Q: What does DFT-LDA give for AlBN2 [R3m] ((0001) in-plane biaxial strain of -0.5%)?
A: The theoretical smallest direct gap is 3.851 eV.

Task: estimate the GW (G0W0@LDA) result for cinnabar-type HgTe.
Answer: theoretical smallest direct gap 0.827 eV
In the lab, HgTe (F-43m) shows a band gap of 0.0 eV (300 K).

Task: estimate the HSE06@PBE result for NbO4Y [Cmmm].
Answer: theoretical smallest direct gap 4.474 eV
Experimentally, NbO4Y (C2/c) has an optical gap of 4.4 eV (at an unstated temperature, from Tauc plots of transmittance, on a single crystal).

Task: estimate the HSE06@PBE result for AlN [Fm-3m].
Answer: theoretical smallest direct gap 6.831 eV
Experiment gives AlN (F-43m) a smallest direct gap of 5.93 eV (film, spectroscopic ellipsometry).

Task: estimate the HSE06@PBE result for K2NbO6Ta [P4mm] (uniaxial strain ε = +0.75% along [100]).
Answer: theoretical smallest direct gap 4.238 eV

Q: What does DFT (PBE) give for KNbO3 [Amm2] ([100]–[010] shear strain: +1.5%)?
A: The theoretical smallest direct gap is 3.028 eV.

Task: estimate the r2SCAN+D3(BJ) result for low quartz (O2Si) (at 20 gigapascals).
Answer: theoretical smallest direct gap 7.566 eV
Measurements on O2Si (P42/mnm) at ambient pressure find an optical gap of 8.75 eV (single crystal, 290 K, optical absorption threshold).

Task: estimate the HSE06 hybrid DFT result for BaO6SrTi2 [Amm2].
Answer: theoretical smallest direct gap 3.919 eV
Experimentally, BaO6SrTi2 (alloy, Pm-3m) has a smallest direct gap of 3.96 eV (film, optical transmittance).

Q: What does rSCAN give for Al2GaO6Sc [R3]?
A: The theoretical smallest direct gap is 5.347 eV.

Task: estimate the DFT (PBEsol) result for Ge3N8Si2Sn [Pm] (uniaxial strain ε = +1.6% along [100]).
Answer: theoretical smallest direct gap 2.101 eV

Q: What does PBE0@PBE give for KLaTe2 [R-3m] (-3% [1-100] uniaxial strain, lateral dimensions fixed)?
A: The theoretical smallest direct gap is 3.316 eV.

Q: What does PBE0@PBE give for cubic CaF2?
A: The theoretical smallest direct gap is 10.51 eV.
As measured, it has a smallest direct gap of 12.1 eV (far-UV reflectance).

Q: What does PBE+D3(BJ) give for AlAs8B7 [Imm2]?
A: The theoretical smallest direct gap is 0.426 eV.

Task: estimate the HSE06 hybrid DFT result for HfO6Pb2Ti [I4mm].
Answer: theoretical smallest direct gap 3.804 eV

Q: What does HSE06 hybrid DFT give for AuKNa2O2 [I4mm] (remark: doubtful: the step to a band edge, which was taken from another method's bands, may not hold here)?
A: The theoretical smallest direct gap is 3.598 eV.

Q: What does HSE06 hybrid DFT give for SeSn2Te [P21/m]?
A: The theoretical smallest direct gap is 1.002 eV.

Q: What does GW (G0W0@PBEsol) give for Al2AsSb [R3m] (at 2 GPa)?
A: The theoretical smallest direct gap is 1.361 eV.

Task: estimate the PBE+D3(BJ) result for wurtzite AlSb [P63mc] (+1.5% biaxial strain in the (0001) plane, other dimensions held).
Answer: theoretical smallest direct gap 0.861 eV
In experiments on unstrained AlSb (zincblende, F-43m), the smallest direct gap is 2.2 eV (300 K).

Task: estimate the DFT (PBEsol) result for GaN4Y3 [R-3m].
Answer: theoretical smallest direct gap 1.341 eV

Q: What does GLLB-SC give for O5Ta2 [Pmm2] ((001) in-plane biaxial strain of +3.6%)?
A: The theoretical smallest direct gap is 4.477 eV.
In the lab, unstrained O5Ta2 (Amm2) shows a band gap of 4.0 eV (powder, diffuse reflectance).

Task: estimate the HSE06@PBE result for calcite-type AlBO3 [R-3c] (-1.5% biaxial strain in the (0001) plane).
Answer: theoretical smallest direct gap 8.149 eV

Task: estimate the TASK result for Cd2SSe [P3m1].
Answer: theoretical smallest direct gap 2.244 eV

Task: estimate the DFT (PBE) result for NbO14TaY6 [C2/m] ((010) in-plane biaxial strain of +1.5%).
Answer: theoretical smallest direct gap 3.076 eV

Task: estimate the DFT-LDA result for In2AlAs2Sb [Imm2] (-2% uniaxial strain along [001]) (remark: doubtful: the gap is so narrow that the bands may be crossed or inverted).
Answer: theoretical smallest direct gap 0.128 eV

Q: What does DFT-LDA give for O3-CoNaO2?
A: The theoretical smallest direct gap is 0.930 eV.

Task: estimate the HSE06@PBE result for Ga3InS4 [P3m1] ((0001) in-plane biaxial strain of -1%).
Answer: theoretical smallest direct gap 2.454 eV

Task: estimate the HSE06 hybrid DFT result for a 2D slab of BiSb2ScTe6 (isotropic in-plane strain of +1%).
Answer: theoretical smallest direct gap 1.695 eV

Task: estimate the DFT (PBE) result for rock-salt ClRb.
Answer: theoretical smallest direct gap 4.832 eV
As measured, it has a band gap of 8.5 eV (NaCl structure).

Q: What does PBE0@PBE give for HfO8Si3 [P3m1]?
A: The theoretical smallest direct gap is 6.940 eV.

Task: estimate the r2SCAN meta-GGA result for MgCdZn4O6 [P2/m] (-1.6% biaxial strain in the (001) plane).
Answer: theoretical smallest direct gap 1.708 eV

Q: What does GLLB-SC give for PbFCl-type BaFI?
A: The theoretical smallest direct gap is 6.443 eV.

Q: What does DFT (PBE) give for CrMoO6 [Amm2] ((001) in-plane biaxial strain of +2.4%)?
A: The theoretical smallest direct gap is 1.966 eV.